Crystal, Symmetry, Method, Result, observed
Bi₂Ge₂S₅, #164, "Meep, on r2SCAN+D4 with the gap of HSE06", polarization extinction ratio (PER) of the wire grid at 193 nm 8.2 dB; wire-grid polarizer transmittance at 193 nm 25 %, -
hexagonal GaS, -, r2SCAN+rVV10, "lattice thermal conductivity κa at room temperature from r2SCAN BTE calculations 40.89 W/mK; κ_lat,b (300 K, BTE, r2SCAN) 40.89 W/mK; lattice thermal conductivity κL in the c direction at room temperature from the phonon BTE with the r2SCAN functional 3.04 W/mK; MFP below which phonons contribute 50% of κ_lat at room temperature (r²SCAN, BTE) 143.1 nm; isotopically pure average lattice thermal conductivity at room temperature (r2SCAN, BTE) 30.32 W/mK; proportion of heat-carrying phonon scattering due to four-phonon interactions in an r2SCAN BTE calculation at room temperature 10.7 %", "thermal conductivity = 10 W/(m K) (single crystal, in the basal plane, 295 K, steady-state heat flow)"
Pb₂Ti₄O₉F₂, #12, "strained cells' levels (r2SCAN, without spin-orbit coupling)", hole deformation potential 0.5 eV, -
Cd₂Sn₃O₈, #212, G0W0 from r2SCAN, "p-type Fermi surface complexity factor Nv*K* from G0W0 3.7; G0W0 hole effective mass along the lightest direction 7.04 mₑ; mh* (G0W0, heaviest direction) 7.04 mₑ; assured hole Fermi-surface complexity factor Nv*K* at the G₀W₀ level 3.0; assured DOS mass md* for holes from G₀W₀ 13.15 mₑ", -